Simulation summary

compound, symmetry, system, method, calculated smallest valence-to-conduction band gap at the same k-point [eV], measured
alpha-N, Pa-3, started as Pa-3, GW (G0W0 from HSE06), 14.18, "N2 (Pa-3): optical gap = 8.5 eV (film, 6 K, VUV absorption)"
SnGeSi₈, #44, -, HSE06, 0.827, -
R-Nb2O5, C2/m, +0.75% biaxial strain in the (100) plane, DD-r2SCANH, 5.402, "unstrained Nb2O5 (orthorhombic, Pbam): band gap = 3.5 eV"
Al₆N₂P₃As, #156, -, AK13, 0.512, -
Sn₃STe₂, #8, -, optB88-vdW, 0.421, -
Au₂CdGeS₄, #31, ε_biax = -0.8% in the (100) plane, HSE06, 2.310, -
InGa7Se5S3, P3m1, -3% biaxial strain in the (0001) plane, r2SCAN+D3(BJ), 2.152, -
Mg₄CdSnS₆, #10, -, PBEsol, 1.993, -